Computed values

DFT-PBEsol run on rhombohedral Cl1 H1 Na2 [#166], substitutional selenium impurity at the chlorine site, under -0.8% of biaxial strain in the (0001) plane ({111} on the underlying cubic axes), 1 in 7 finished: substitution energy = 3.51 eV
MACE-MPA-0+D3(BJ) (machine-learned potential) run on Al2SSe [P-6m2] finished: bulk modulus K = 37 GPa
DFT-HSE06 run on WTeS [C2/m], sheet, 2 layers finished: electron affinity χ = 3.59 eV
MACE-MPA-0 (machine-learned potential) run on Cu2GaAlO4 [P-3m1], neutral Cu vacancy, 32-atom cell, from the pure elements finished: formation energy E_f = 0.70 eV
SevenNet-0 (machine-learned potential) run on δ′-NbN [P63/mmc], O substituting for N, 1 in 18 finished: substitution energy = -1.09 eV
DFT-HSE06 run on CdZnTe2 [I-42d], (110) surface, 4.4 Å film finished: electron affinity χ = 2.88 eV
DFT-r2SCAN run on fcc Ca [#225] finished: electronic DOS in a window of about ±0.4 eV centered on the Fermi energy = 1.059 states/eV per atom
DFT-PBEsol run on HfTiN [Cmmm], (100) surface, 3.5 Å film finished: electronic DOS in a window of about ±0.2 eV centered on the Fermi energy = 0.771 states/eV per atom
DFT-PBE run on trigonal As1 Ga3 Sb2 [#156], neutral gallium-on-arsenic antisite, 24-atom cell finished: mean outward displacement of first-shell atoms from the defect site = -0.047 angstrom, maximum host-atom displacement = 0.066 angstrom
DFT-PBE run on orthorhombic C3 Ge1 Si4 [#38], neutral germanium vacancy, 32-atom cell finished: electronic DOS in a window of about ±0.4 eV centered on the Fermi energy = 0.110 states/eV per atom
DFT-PBE run on rhombohedral Mg1 S2 [#166] finished: formation enthalpy = -0.85 eV/atom
rev-vdW-DF2 run on r-BN, two-dimensional crystal, 4 layers (remark: doubtful) finished: electron affinity χ = 1.58 eV; vs experimental value: BN (cubic, F-43m): electron affinity -0.3 eV
DFT-PBEsol run on (100) monoclinic Ni1 Ru1 Si2 surface [#4], 13.7 Å film finished: surface energy per unit area = 2.81 J m⁻²
LAK run on orthorhombic Fe1 Mn1 Ni5 Pd1 [#38] (remark: doubtful: it includes the strain energy of another functional's geometry) finished: formation enthalpy = -0.17 eV/atom
MACE-MPA-0 (machine-learned potential) run on tetragonal Ga3 Ir1 [#136] finished: formation enthalpy = -0.37 eV/atom; vs experimental value: formation enthalpy -165 kJ/mol (298 K, direct synthesis calorimetry)
DFT-PBEsol run on (11-20) hexagonal MoP surface, 4.8 Å film finished: work function = 4.76 eV
DFT-PBE run on (001) tetragonal Na1 O2 Tm1 surface [#141], 7.7 Å film finished: surface energy per unit area = 0.69 J m⁻²
DFT-r2SCAN run on zinc-blende AlP [F-43m], (110) surface, 3.9 Å film finished: electron affinity χ = 3.70 eV
DFT-PBEsol run on Sc2InN3 [P-3m1] finished: formation enthalpy = -1.32 eV/atom
DFT-PBEsol run on AgCuI2 [P3m1], (11-20) surface, 8.6 Å film finished: ionization potential (IP) = 5.02 eV
DFT-PBE run on hexagonal Hf1 Se2 [#194] (remark: doubtful: it includes the strain energy of another functional's geometry) finished: formation enthalpy = -1.15 eV/atom
DFT-PBEsol run on monoclinic ordered Sn0.1Si0.4Ge0.5 [#8], neutral silicon vacancy (site 3 of 4), 30-atom cell finished: mean outward displacement of first-shell atoms from the defect site = -0.302 angstrom, maximum host-atom displacement = 0.552 angstrom
vdW-DF-cx run on (001) orthorhombic Ni1 Pd1 surface [#59], 16.2 Å film finished: net magnetic moment μ = 0.54 Bohr magnetons per atom
MACE-MPA-0 (machine-learned potential) run on tetragonal Ni1 P4 Si3 [#121], neutral silicon vacancy (site 1 of 2), 32-atom cell, from the pure elements finished: formation energy E_f = 0.64 eV